Calculated properties

formula & space group & functional & remark & bulk over shear modulus & longitudinal sound speed [km/s] & transverse sound speed [km/s] & mean sound speed [km/s] & Debye temperature [K] & minimum lattice thermal conductivity [W/(m K)] & lab value \\
\hline
Ba3Sr2Ca4Mg3Si6O24 & P3 & r²SCAN & - & 1.69 & 6.84 & 3.93 & 4.37 & 558 & 1.5 & - \\
Ba$_{2}$AgZn$_{2}$ & C2/m & r²SCAN & metallic, and in good metals electrons carry most of the heat & 3.45 & 2.57 & 1.18 & 1.32 & 125 & 0.27 & - \\
Zn$_{2}$Al & I4/mmm & r²SCAN & metallic, and in good metals electrons carry most of the heat & 3.87 & 4.53 & 1.99 & 2.24 & 271 & 0.78 & - \\
CuMnGaO4 & P4122 & r2SCAN+U & - & 2.71 & 6.76 & 3.36 & 3.77 & 516 & 1.6 & - \\
La$_{2}$SeF$_{4}$ & R-3m & r²SCAN & - & 2.23 & 5.10 & 2.70 & 3.02 & 350 & 0.89 & - \\
CaF2 & Fm-3m & r²SCAN & - & 2.03 & 6.79 & 3.70 & 4.13 & 518 & 1.4 & longitudinal speed of sound 6.66 km/s (fluorite, polycrystal), transverse speed of sound 3.66 km/s (fluorite, polycrystal), Debye temperature 470 K (fluorite) \\
Ca$_{2}$NiB$_{10}$ & Pbam & r²SCAN & metallic, and in good metals electrons carry most of the heat & 1.33 & 10.2 & 6.28 & 6.93 & 958 & 2.7 & - \\
Y$_{6}$AsTe$_{3}$S$_{2}$ & C2/m & r2SCAN+rVV10 & metallic, and in good metals electrons carry most of the heat & 1.69 & 4.94 & 2.85 & 3.16 & 320 & 0.68 & - \\
Ca$_{2}$Au$_{4}$Ga$_{3}$Al & P-4m2 & r²SCAN & metallic, and in good metals electrons carry most of the heat & 3.39 & 3.65 & 1.68 & 1.89 & 207 & 0.53 & - \\
La$_{5}$RuSe$_{4}$ & I4/m & r2SCAN+rVV10 & metallic, and in good metals electrons carry most of the heat & 1.93 & 4.05 & 2.24 & 2.50 & 244 & 0.51 & - \\
Ti$_{3}$TaCo$_{4}$ & R-3m & r²SCAN & metallic, and in good metals electrons carry most of the heat & 2.19 & 5.77 & 3.08 & 3.44 & 428 & 1.2 & - \\
C$_{12}$H$_{8}$Cu$_{2}$N$_{4}$S$_{3}$ & P2/c & r2SCAN+rVV10 & - & 2.51 & 3.44 & 1.75 & 1.97 & 254 & 0.73 & - \\
CdSn2As2 & R-3m & r2SCAN+rVV10 & metallic, and in good metals electrons carry most of the heat & 2.21 & 3.71 & 1.97 & 2.20 & 226 & 0.51 & - \\
Sb2O2(SO4) & P21212 & r2SCAN+rVV10 & - & 1.56 & 3.41 & 2.00 & 2.22 & 269 & 0.68 & - \\
TaMn$_{2}$ & P6$_{3}$/mmc & r²SCAN & metallic, and in good metals electrons carry most of the heat & 1.03 & 4.91 & 3.19 & 3.50 & 430 & 1.1 & Debye temperature 370 K (polycrystal, calorimetric, low-temperature) \\
Sr$_{2}$NiPdAl$_{4}$ & Amm2 & r²SCAN & metallic, and in good metals electrons carry most of the heat & 1.54 & 5.04 & 2.97 & 3.29 & 352 & 0.79 & - \\
W$_{2}$Mn$_{3}$Fe & P6$_{3}$/mmc & r²SCAN & metallic, and in good metals electrons carry most of the heat & 1.37 & 5.29 & 3.22 & 3.55 & 450 & 1.2 & - \\
Sr2Al2O5 & Ima2 & r²SCAN & - & 2.19 & 7.00 & 3.73 & 4.16 & 535 & 1.5 & - \\
C4H5O3F3 & P-1 & r2SCAN+rVV10 & - & 1.89 & 3.64 & 2.03 & 2.26 & 319 & 0.97 & - \\
BaCu2S2 & Pnma & r²SCAN & - & 2.08 & 4.61 & 2.50 & 2.79 & 309 & 0.74 & - \\
CaV$_{2}$O(PO$_{4}$)$_{2}$ & Pnma & r2SCAN+U & - & 1.93 & 7.01 & 3.88 & 4.32 & 562 & 1.6 & - \\
TaPd$_{5}$Al & P4/mmm & r²SCAN & metallic, and in good metals electrons carry most of the heat & 2.44 & 5.01 & 2.58 & 2.89 & 345 & 0.91 & - \\
C$_{10}$H$_{10}$N$_{4}$ & P-1 & r2SCAN+rVV10 & - & 2.08 & 3.93 & 2.13 & 2.37 & 341 & 1.1 & - \\
CrP$_{2}$Se$_{6}$ & R3 & r2SCAN+rVV10 & metallic, and in good metals electrons carry most of the heat & 1.82 & 2.98 & 1.68 & 1.87 & 192 & 0.42 & - \\